Calculated properties

The (001) facet of BiLi₉Sb₂ [No. 71] (6.9 Å film) was studied in TASK, where its calculated energy band gap equals 1.8 eV.

Within r2SCAN+rVV10, the (110) facet of PdSrTe [No. 109] (18.8 Å film) is found to have a surface energy per unit area of 0.7 J m⁻².

The (110) facet of CoMn₂Sn [No. 216] (8.4 Å film) was studied in DFT-LDA, where its workfunction equals 4.7 eV.

Experiment gives RbSb (phase not stated) a band gap of 0.88 eV. RbSb [No. 14] was studied in HSE06 hybrid DFT, where its calculated widest band gap in the vicinity of the Fermi level equals 1.168 eV and its calculated electronic gap between occupied and empty levels equals 1.168 eV.

PdPtSc₂ [No. 225] was studied in vdW-DF-cx, where its electronic density of states near the Fermi level (within about 0.2 eV) equals 0.676 states/eV per atom and its average electron speed at the Fermi level equals 5.625 10⁵ m/s.

Within PET-OMAD-S+D3(BJ) (machine-learned potential), a sheet of Hf2SSe3 [Pmn21] (1 layer) is found to have a formation enthalpy of -1.2 eV/atom.

PtS [No. 225] was studied in SevenNet-l3i5 (machine-learned potential), where its compression modulus equals 131 GPa.

Within r2SCAN meta-GGA, a film, in (10-10) orientation, of AlCCrTa (about 8 Å thick (on the ordered crystal's own axes), with Zr for the outermost Al) (remark: doubtful) is found to have a workfunction of 4.1 eV.

Within r2SCAN meta-GGA, a neutral Hf vacancy in HfTiIr4Zn2 [P4/mmm] (32-atom cell) is found to have an average outward displacement of the defect's nearest neighbors of -0.063 Å and a max. displacement of host atoms of 0.063 Å.

The (110) facet of AgY₃Zn₂ [No. 123] (10.0 Å film) was studied in WC (remark: doubtful: it includes the strain energy of another functional's geometry), where its surface energy per unit area equals 1.3 J m⁻².

A Pt_Cu⁰ center in AgAl₉CuPt [No. 99] (48-atom cell) was studied in r2SCAN meta-GGA, where its electronic density of states near the Fermi level (within about 0.4 eV) equals 0.279 states/eV per atom.

The (11-20) facet of Hf₂InN [No. 160] (6.4 Å film) was studied in DFT (PBEsol), where its surface energy per unit area equals 1.9 J m⁻².

Within DFT (PBEsol), the (100) facet of NiTi [No. 11] (11.3 Å film) is found to have a workfunction of 3.2 eV.

GeSb₂Se₆Si [No. 146] was studied in PET-OMat-S+D3(BJ) (machine-learned potential), where its polycrystalline shear modulus in the Voigt-Reuss-Hill approximation equals 14.87 GPa, its polycrystalline Young's modulus (Hill) equals 38.25 GPa, its highest zone-center phonon frequency of the computed cell equals 424.1 cm^-1, its alloy formation enthalpy from the R-3 parent compounds SiSbSe₃ and GeSbSe₃ equals 0.225 meV atom⁻¹ and its Hill-averaged Poisson ratio equals 0.286.

Within HSE06 hybrid DFT, a film, in (10-10) orientation, of BiMg₅ (about 8 Å thick ({11-20} on the underlying hexagonal axes), with Al for the outermost Mg) is found to have a calculated energy band gap of 0.0 eV.

NbO₅Ta [No. 26] was studied in HSE06 hybrid DFT, where its calculated energy band gap equals 4.1 eV.

Vanadium replacing gallium in GaInS₃ [No. 169] (1 in 6) was studied in DFT (PBEsol), where its total magnetic moment per cell equals 2 Bohr magnetons and its max. atomic spin moment ms equals 1.538 Bohr magnetons.

Within DFT (PBEsol), Bi substituting for Mn in LiCu3MnSe4 [P-43m] (1 in 4) is found to have an electronic density of states near the Fermi level (within about 0.4 eV) of 0.379 states/eV per atom, a near-EF spin polarization of 82.23 %, a total magnetic moment per cell of 8 Bohr magnetons and a max. atomic spin moment ms of 2.868 Bohr magnetons.

Within SevenNet-l3i5 (machine-learned potential), Mn4GaAl [Cmmm] (remark: doubtful: it relaxed to a cell whose proportions differ from the given one's by over 8%) is found to have a compression modulus of 120 GPa.

Within HSE06 hybrid DFT, an Yᵢ⁰ center in CaTe₃Y₂ [No. 164] (24-atom cell, from the pure elements) (remark: doubtful: it includes the strain energy of another functional's geometry) is found to have an E_f of 4.5 eV.

Within PET-MAD-S 1.6 (machine-learned potential), a Fᵢ⁰ center in BeCdSe₂ [No. 115] (32-atom cell, from the pure elements) is found to have an E_f of -2.9 eV.

Within DFT (PBEsol), a film, in (001) orientation, of In₅Ir₂ (about 11 Å thick, with Ga for the outermost In) is found to have an electronic density of states near the Fermi level (within about 0.2 eV) of 0.409 states/eV per atom.

A Ta_Zr center (site 1 of 2) in MoRu₂Si₃Zr₃ [No. 8] (1 in 9) was studied in r2SCAN+SOC, where its substitutional energy equals 0.7 eV.

Within rev-vdW-DF2, a Br_Cl center in a sheet of Cl₂GeY₂ (1 in 14) (remark: doubtful: it includes the strain energy of another functional's geometry) is found to have a substitutional energy of 0.4 eV.

The (110) surface of Nb5W4Mo [P4/mmm] (4.5 Å film) was studied in DFT (PBEsol), where its workfunction equals 4.5 eV.

An Ag_W center in h-O₃W [No. 191] (1 in 6) was studied in r2SCAN meta-GGA, where its substitutional energy equals 13.6 eV.

A Zn_Sr⁰ center in OSrTeZn [No. 186] (32-atom cell, from the pure elements) was studied in HSE06 hybrid DFT (remark: doubtful: it includes the strain energy of another functional's geometry), where its E_f equals 4.1 eV.

Within WC, the (100) surface of HfSnSe2Te2 [C2/m] (6.2 Å film) is found to have an electronic density of states near the Fermi level (within about 0.2 eV) of 0.304 states/eV per atom.

Ir₂Sn₃ [No. 15] was studied in PET-OMAD-S (machine-learned potential), where its lowest optical phonon frequency at Γ (imaginary shown as negative) equals 60.49 cm^-1.

A neutral Ag-on-Al antisite (site 3 of 6) in NiAgCu2Al6 [Cm] (30-atom cell) was studied in HSE06 hybrid DFT, where its electronic density of states near the Fermi level (within about 0.4 eV) equals 0.185 states/eV per atom.

In the lab, undoped CdSe6Zn5 (alloy, F-43m) shows a band gap of 2.43 eV (295 K, free-exciton photoluminescence). A P_Se center (site 1 of 6) in CdSe₆Zn₅ [No. 8] (1 in 18) was studied in TM, where its calculated widest band gap in the vicinity of the Fermi level equals 1.342 eV and its calculated electronic gap between occupied and empty levels equals 0.000 eV.

An Al_Co center in B2 CoGa (1 in 16) was studied in r2SCAN+rVV10 (remark: doubtful: the cell isn't fully relaxed), where its substitutional energy equals 0.4 eV.